Crystal  Symmetry  System  lab value  Functional  Remark  Result
Si2 V1 Zr1  P21/m, no. 11  -  -  LDA  -  N(E) within ~0.2 eV of EF 0.637 states/eV per atom
Nowotny–Juza LiZnP  -  on the lattice of LiZnAs  -  LDA  -  bulk elastic modulus 47 GPa
CuGaSiO4  Cc  -1% biaxial strain in the (001) plane  -  SevenNet-l3i5 (machine-learned potential)  doubtful: it relaxed to a cell whose proportions differ from the given one's by over 8%  strain energy per atom 0.991 meV per atom; mean in-plane stress (negative in compression) -1.349 GPa
Co1 Pt1 Si4  R-3m, no. 166  at 16 GPa  -  PBEsol  -  N(E) within ~0.4 eV of EF 0.195 states/eV per atom
Sb1 Sc1 Se2 Te1  R3m, no. 160  -  -  PBE+D3(BJ)  -  lowest zone-center optical phonon frequency (negative if imaginary) 51.83 cm-1
Co  Fm-3m, no. 225  -  volume = 11.13 Å³/atom (diffraction)  EAM (force field)  -  average volume per atom 11 Å^3/atom
Pb2Si6C7Ge  P3m1  -3.6% biaxial strain in the (0001) plane, other dimensions held  -  rev-vdW-DF2  -  N(E) within ~0.4 eV of EF 0.173 states/eV per atom; strain energy per atom 40.17 meV per atom; mean in-plane stress (negative in compression) -12.96 GPa
Fe3 Mn1 Ni5 Pt3  Pmmm, no. 47  -  -  PBEsol  -  magnetic moment 1.4 μB/atom
Fe1 Li1 O7 P2  P21, no. 4  -  ordered moment = 4.6 μB (for Fe, at 1.5 K)  PBE+U  -  maximum site-projected spin moment 4.370 Bohr magnetons
Au1 Zn1  R-3m, no. 166  -  -  PBE+SOC  -  N(E) within ~0.2 eV of EF 0.307 states/eV per atom
Cd1 N2 Si1  P3m1, no. 156  -  -  PBEsol  -  ρ_calc 5.792 g/cc; average nearest-neighbor distance 1.832 angstrom; a 3.118 angstrom; c-axis lattice parameter 5.738 angstrom; average Cd-site bond length (4 nearest neighbors) 2.182 angstrom
Al2 Ga1 N4 Sc1  Pm, no. 6  -  -  GW (G0W0@PBE)  -  computed minimum direct energy gap 4.416 eV
zinc-blende BP  F-43m, no. 216  +2.4% biaxial strain in the (110) plane, other dimensions held  BP (F-43m): smallest direct gap = 4.25 eV (film, photo- and electroreflectance)  GW (G0W0@PBE)  -  computed minimum direct energy gap 3.874 eV
Li1 O4 P1 Zn1  I-4, no. 82  -  -  PBEsol  -  ρ_calc 3.346 g/cc; average nearest-neighbor distance 1.673 angstrom; a 4.728 angstrom; c-axis lattice parameter 7.427 angstrom; average Zn-site bond length (4 nearest neighbors) 1.962 angstrom
In2SeS  P-6m2  +1.5% biaxial strain in the (0001) plane  -  PBEsol+D3(BJ)  -  computed band gap 0.1 eV
Ge1 Pd1 Pt1 Si1  Pmc21, no. 26  -  -  PBEsol  -  N(E) within ~0.2 eV of EF 0.262 states/eV per atom
S5 Se1 W3  -  two-dimensional crystal, +2.25% uniaxial strain along a shortest lattice vector  -  r2SCAN  doubtful  electron affinity χ 3.9 eV
CdI2-type PtSe2  -  -  -  PBE+D3(BJ)  -  N(E) within ~0.2 eV of EF 0.252 states/eV per atom
Ir1 Sn2  Fm-3m, no. 225  -  -  PBEsol  -  lowest zone-center optical phonon frequency (negative if imaginary) 145.9 cm-1
GeSi5N8  Pm  +1.5% biaxial strain in the (001) plane  -  PBEsol  -  average volume per atom 11 Å^3/atom
Al8P5As3  Pm  -  -  PBE  -  average Al-site bond length (4 nearest neighbors) 2.420 angstrom
CSi7  Amm2  -  -  PET-OMat-S (machine-learned potential)  -  Debye temperature from elastic constants 646.5 K
C1 Ge2 Si2 Ta1  P3m1, no. 156  -4.5% biaxial strain in the (0001) plane  -  PBEsol  -  N(E) within ~0.4 eV of EF 0.408 states/eV per atom
Cd1 O2 Sn1  Pm, no. 6  on the lattice of SnZnO2  -  PBE+D3(BJ)  doubtful: the gap is so narrow that the bands may be crossed or inverted  computed minimum direct energy gap 0.071 eV
CoSe  P63/mmc  +0.5% uniaxial strain along [0001]  -  PBEsol  -  average transverse strain -0.157 %
Be2Ta  Fd-3m  -  -  r2SCAN  -  lowest zone-center optical phonon frequency (negative if imaginary) 178.4 cm-1
K1 Nb1 S3  R3m, no. 160  -  -  PBEsol  -  static dielectric constant ε0 38
MgSnO2  P4mm  at 6 GPa  -  HSE06@PBE  -  computed band gap 1.3 eV
eta-Fe5Si3  -  -1.2% biaxial strain in the (0001) plane  unstrained Fe5Si3 (D8_8 (Mn5Si3 type), P63/mcm): saturation moment per atom = 0.606 μB (0 K)  LDA  -  magnetic moment 0.9 μB/atom
O9 Sr3 Ti2 Zr1  P-3m1, no. 164  +1.5% biaxial strain in the (11-20) plane  -  PBEsol  -  ε⊥ (normal to the (11-20) plane) -1.029 %
TiSiO4  Cmmm  +1.5% uniaxial strain along [001]  Ti0.5Si0.5O2 (alloy): static permittivity = 23 (sol-gel film calcined at 600 C, 0.5 kHz to 13 MHz, approximate)  PBEsol  doubtful  static dielectric constant ε0 98
Ge1 S1 Se3 Sn1  Pm, no. 6  +0.8% biaxial strain in the (001) plane  -  PET-MAD-S 1.6+D3(BJ) (machine-learned potential)  -  strain energy per atom 1.367 meV per atom; mean in-plane stress (negative in compression) 1.133 GPa